| compound | space group | system | measured | theory | result |
|---|---|---|---|---|---|
| hexagonal La2O2S | - | - | - | HSEsol | computed smallest direct gap 4.404 eV |
| stannite-type Cu2S4SiZn | - | +1.6% equibiaxial strain in (110), other strain components zero | unstrained Cu2S4SiZn (wurtz-stannite, Pmn21): smallest direct gap = 3.32 eV (300 K) | revTPSS | computed smallest direct gap 1.219 eV |
| K2O | P42/mnm | - | - | QSGW | computed smallest direct gap 3.853 eV |
| ordered Al0.25In0.75N | Amm2, orthorhombic | - | - | N12 | computed smallest direct gap 0.569 eV |
| CGe | P3m1, trigonal | - | - | AM05 | computed smallest direct gap 3.199 eV |
| AlCa2O6Ta | Fm-3m, cubic | constrained to the Sr2AlTaO6 lattice | - | DD-r2SCANH | computed smallest direct gap 6.027 eV; median energy of the optical transitions 10.94 eV |
| BaO3Zn2 | Immm, orthorhombic | - | - | HSE06 | computed smallest direct gap 3.677 eV; shear modulus (Hill average) 56.16 GPa; Young's modulus (Hill average) 146.5 GPa; Poisson's ratio (Hill average) 0.304; longitudinal speed of sound in a polycrystal 5.507 km/s; transverse speed of sound in a polycrystal 2.923 km/s |
| C3H6CrN2O6 | P21/m, monoclinic | pressurized to 1 GPa | - | LDA+U | computed smallest direct gap 1.462 eV |
| GeS | Imma, orthorhombic | pressurized to 1.5 GPa | GeS (Pnma) at ambient pressure: smallest direct gap = 1.6 eV (single crystal, room-temperature absorption) | HSE06+D3(BJ) | computed smallest direct gap 1.042 eV |
| C2Cl4N3P | Cmcm, orthorhombic | pressurized to 2 GPa | - | MS0 | computed smallest direct gap 4.014 eV |
| zinc-blende MgSe | F-43m, cubic | - | band gap = 4.05 eV (zinc blende, 300 K) | mBJ | computed smallest direct gap 4.024 eV |
| LaLiO2 | P4/nmm, tetragonal | constrained to the LiYO2 lattice | - | PBEsol | computed smallest direct gap 0.876 eV |